Task: estimate the DFT-r2SCAN result for PtCa2SrBa (P4/mmm).
Answer: volume per atom 40.4 Å^3/atom

Task: estimate the OFR2 result for PdCu4Sb (F-43m) (at 4 GPa).
Answer: volume per atom 13.3 Å^3/atom

Task: estimate the DFT-HSE06 result for B4 ZnO.
Answer: volume per atom 11.9 Å^3/atom
When ZnO (P63mc) is measured, the volume is 11.90 Å³/atom (293 K, diffraction).

Task: estimate the DFT-r2SCAN result for SnGaAu2Sr (Imm2).
Answer: volume per atom 23.1 Å^3/atom

Task: estimate the DFT-r2SCAN result for LaPtNi (Imma).
Answer: mean density of states in a window of roughly ±0.2 eV centred on E_F 0.486 states/eV per atom, polarization-averaged intraband plasma energy 3.213 eV and orientation-averaged ρλ product 20.40 10⁻¹⁶ Ω m²

Task: estimate the DFT-r2SCAN result for BaClBr (P4/nmm).
Answer: static ε_r 7.4

Q: What does DFT-r2SCAN give for Nb2PbO6 (C2/m)?
A: The calculated minimum direct band gap is 3.173 eV.

Q: What does MACE-MPA-0 (machine-learned potential) give for BaCuSn3 (I4mm) (+1% biaxial strain in the (100) plane, other dimensions held) (remark: without LO-TO splitting)?
A: The top zone-centre optical mode is 154 cm-1.

Task: estimate the DFT-HSE06 result for damiaoite (In2Pt).
Answer: heat of formation -0.63 eV atom⁻¹

Q: What does DFT-r2SCAN give for Ir5Mn (Cmmm)?
A: The lowest ω_opt(Γ) (< 0 if imaginary) is 119.2 cm-1.

Q: What does DFT-r2SCAN give for SnIn2CdN4 (I-42m)?
A: The calculated energy gap is 0.00 eV.

Task: estimate the vdW-DF-cx result for PdSrH2 (R-3m).
Answer: harmonic mean of the directional hole effective masses 0.345 m_e, arithmetic mean of the Voigt and Reuss shear moduli 13.27 GPa, Young's modulus (Voigt–Reuss–Hill average) 35.93 GPa, elastic stiffness constant C11 69.60 GPa and elastic stiffness constant C12 30.45 GPa

Q: What does HSE06+D3(BJ) give for NbOClBr2 (C2)?
A: The calculated energy gap is 3.20 eV.

Q: What does HSE03 give for Al2Nb (P2/m)?
A: The mean density of states in a window of roughly ±0.2 eV centred on E_F is 0.452 states/eV per atom.

Q: What does r2SCAN+rVV10 give for V4GeSn3 (P-43m) (remark: not the ground state)?
A: The heat of formation is 1.13 eV atom⁻¹.

Task: estimate the DFT-PBEsol result for ZnBaO2 (P3121).
Answer: static ε_r 14.6